Formula & Symmetry & Case & Theory & Remark & Result & experiment \\
\hline
LaCrO3 & Pnma & on the lattice of YCrO3 & r²SCAN & - & net moment 0.60 μB per atom & - \\
Si$_{5}$C$_{4}$Ge & P3m1 & - & MACE-MPA-0 (machine-learned potential) & - & volume 12.5 Å³ per atom & - \\
InGa2P3 & Cm & +1.5% uniaxial strain along [100] & r²SCAN & - & mean electron mass 0.39 electron masses & - \\
TbSnAs & P-6m2 & - & MACE-MPA-0 (machine-learned potential) & - & energy of formation -0.51 eV per atom & - \\
tausonite (strontium titanium oxide) & - & +2% biaxial strain in the (110) plane & LDA & - & mean electronic relative permittivity 6.429; long-wavelength refractive index (mean over directions) 2.535 & unstrained SrTiO3 (Pm-3m): electronic permittivity = 6.1 (from refractive index squared), refractive index = 2.409 (single crystal, at 589 nm, Verneuil boule) \\
Sb2S3 & C2/m & - & PBE+D3(BJ) & - & volume 23.8 Å³ per atom & Sb2S3 (Pnma): volume = 24.38 Å³/atom (293 K, diffraction) \\
MgZnO$_{2}$ & P-6m2 & -2.25% biaxial strain in the (10-10) plane, other dimensions held & rigid-ion Morse (force field) & - & energy relative to the unstrained cell 11.79 meV/atom; mean in-plane stress, positive in tension -8.080 GPa & - \\
WMoS$_{3}$Se & Cm & +1.5% biaxial strain in the (100) plane & PBE+D3(BJ) & - & mean electron mass 0.59 electron masses & - \\
BeBrCl & Pbam & - & PBE+D3(BJ) & - & longest distance from Br to its first shell of neighbours 2.188 Å & - \\
Cd$_{2}$SeTe & P-4m2 & - & WC & - & energy of formation -0.44 eV per atom & - \\
BaSrNb$_{2}$O$_{6}$ & P4/mmm & -1.5% biaxial strain in the (001) plane & GGA-PBE & - & density of states at the Fermi level 0.256 states/eV per atom & - \\
InAlAsSb & P3m1 & at 4 GPa & GGA-PBEsol & - & lattice constant a 4.206 Å; lattice constant c 27.96 Å; density 5.249 g/cm³; mean distance to the nearest neighbour 2.559 Å; mean distance from the In site to its 4 nearest neighbours 2.661 Å & - \\
In$_{5}$AlPSb$_{5}$ & Cm & +2% uniaxial strain along [100] & MACE-MPA-0 (machine-learned potential) & - & volume 33.4 Å³ per atom & - \\
LiPbBi & F-43m & - & LDA & without LO-TO splitting & top optical phonon 170 cm⁻¹ & - \\
MnFeNi2 & Imm2 & - & LDA & - & theoretical band gap 0.00 eV & - \\
HfMoC$_{2}$ & P4/mmm & - & GGA-PBEsol & - & elastic constant C13 118.1 GPa; elastic constant C33 679.1 GPa; elastic constant C44 171.2 GPa; Poisson's ratio (Hill average) 0.232; longitudinal speed of sound in a polycrystal 7.110 km/s; transverse speed of sound in a polycrystal 4.201 km/s & - \\